Calculated properties

formula; space group; system; functional; remark; result; lab value
rhombohedral AuO2Rh; R-3m; [1-100]–[0001] shear strain: +5.4%; BLYP; doubtful; electron band mass 0.47 m₀; -
cubic CdF6Nb; Fm-3m; -; PET-MAD-S 1.6 (machine-learned potential); -; formation enthalpy -2.90 eV/atom; -
InGa3Al4N8; P3m1; -; DD-RSH-CAM; -; calculated energy band gap 3.07 eV; -
tetragonal InKSe2; I-42d; -; GGA-PBEsol; -; formation enthalpy -0.85 eV/atom; -
tetragonal CdSe5Sn4; I4/m; (001)-plane biaxial strain: +1.5%; GGA-PBEsol; -; "strain-induced change in total energy 4.686 meV per atom; average in-plane stress (σ_xx + σ_yy)/2 (tensile > 0) 2.036 GPa"; -
rhombohedral AlIn6Sb7; R3m; +0.75% [1-100] uniaxial strain; GGA-PBEsol; -; calculated energy band gap 0.00 eV; -
tetragonal Cu9MnNb2; P4/mmm; -; GGA-PBEsol; not the ground state; net spin moment 0.41 Bohr magnetons per atom; -
orthorhombic Pd2YZn; Pmma; -; SevenNet-0 (machine-learned potential); -; compression modulus 89 GPa; -
tetragonal Ir3Mn2Zn; P4/mmm; -; MACE-MPA-0 (machine-learned potential); not the ground state; volume 13.8 Å3/atom; -
PbGe4O9; C2; +3.6% uniaxial strain along [100], other dimensions held; GGA-PBEsol; -; "strain-induced change in total energy 7.863 meV per atom; uniaxial stress σ (positive in tension) 5.452 GPa"; -
cubic Ba2MoNbO6; Fm-3m; external pressure of 20 GPa; WC; "not the ground state; doubtful: the k-mesh, or the interpolation on it, may be too coarse"; D(E) averaged from about 0.2 eV below to about 0.2 eV above E_F 0.312 states/eV per atom; -
rhombohedral BiSSeSr; R3m; -; WC; -; "D(E) averaged from about 0.2 eV below to about 0.2 eV above E_F 0.532 states/eV per atom; Fermi velocity averaged over the Fermi surface 4.326 10⁵ m/s"; -
1T-Se2Sn; -; -; rev-vdW-DF2; -; calculated energy band gap 0.34 eV; band gap 1.03 eV (CdI2 type, single crystal, 77 K, indirect, forbidden transitions, phonon energy ignored, optical absorption edge)
tetragonal BrGdS; P4/nmm; -; LDA; -; largest atomic spin magnetic moment 6.868 Bohr magnetons; -
rhombohedral CuF6Sc; R-3m; -; r2SCAN0; -; largest atomic spin magnetic moment 1.278 Bohr magnetons; -
cubic BaNbO3; -; external pressure of 3 GPa; optB88-vdW; -; D(E) averaged from about 0.2 eV below to about 0.2 eV above E_F 0.252 states/eV per atom; -
C6H28N6S6Ge2; P-1; -; MACE-MPA-0 (machine-learned potential); -; compression modulus 15 GPa; -
tetragonal Fe3Mn3Ni2Pt2; P4mm; external pressure of 1.5 GPa; HSE03; -; "D(E) averaged from about 0.2 eV below to about 0.2 eV above E_F 0.345 states/eV per atom; spin polarization P close to the Fermi level -33.39 %; largest atomic spin magnetic moment 4.066 Bohr magnetons"; -
rutile O2Pb; -; (001)-plane biaxial strain: +3%; SCAN+rVV10; -; "optical reflectivity at a wavelength of 589 nm 20.98 %; refractive index at 589 nm 2.474; optical constant k at λ = 589 nm 0.675; refractive index at 193 nm 1.717; optical constant k at λ = 193 nm 0.791"; unstrained O2Pb (plattnerite, P42/mnm): refractive index 2.229 (at 589 nm, single value)
CuBS2; I-42d; +1.6% biaxial strain in the (100) plane; DD-r2SCANH; -; calculated energy band gap 2.83 eV; unstrained CuBS2 (I-42d): band gap 3.61 eV (powder, UV-Vis diffuse reflectance)
Nb2WReTe8; Pmm2; -; HSE; -; D(E) averaged from about 0.4 eV below to about 0.4 eV above E_F 0.379 states/eV per atom; -
tetragonal Ge2S8SiSn; P-4; -; GGA-PBEsol; -; formation enthalpy -0.42 eV/atom; -
trigonal Au7CuPd; P-31m; -; EAM (force field); -; volume 16.2 Å3/atom; -
orthorhombic O5SbTa; Pmc2_1; -; PET-OMat-S (machine-learned potential); doubtful; "Hill-averaged shear modulus G_H 71.30 GPa; Hill-averaged Young's modulus 189.1 GPa; Poisson's ratio (Hill) 0.326; polycrystalline longitudinal sound velocity 6.555 km/s; polycrystalline transverse sound velocity 3.333 km/s; elastic Debye temperature θ_D 459.8 K"; -
orthorhombic Ce2Cl5O2; Cmmm; -; MACE-MPA-0 (machine-learned potential); without LO-TO splitting; ω_max(Γ) 269 cm-1; -
SnPb2Si13; P-42m; -; r²SCAN; -; formation enthalpy 0.19 eV/atom; -
famatinite-type Cu3SbSe4; -; +2% [001] uniaxial strain; r²SCAN; -; "cell length a 5.621 Å; lattice parameter c 11.52 Å; density 5.733 g/cm3; avg. NN distance r_NN 2.430 Å; shortest Se–neighbor distance in the first coordination shell 2.403 Å; distance from Se to its farthest first-shell neighbor 2.613 Å"; unstrained Cu3SbSe4 (I-42m): a = 5.654, c = 11.256 Å (298 K), density 6 g/cm³ (298 K, pycnometric)
trigonal Al4BaO8Sr; P-31m; -; MS2; doubtful: it includes the strain energy of another functional's geometry; formation enthalpy -3.08 eV/atom; -
trigonal IrLaO6Sb; P-31m; -; HSE; -; largest atomic spin magnetic moment 0.607 Bohr magnetons; -
hexagonal SZn; P6_3mc; +0.75% [1-100] uniaxial strain; r²SCAN; -; calculated energy band gap 2.69 eV; SZn (phase not stated): band gap 3.8 eV (n-type)
hexagonal Bi2Hf6Hg; P-62m; -; HSEsol; -; volume 22.1 Å3/atom; -
delafossite InAgO2; R-3m; -; SCAN+rVV10; -; hole effective mass (harmonic mean over directions) 1.261 m₀; -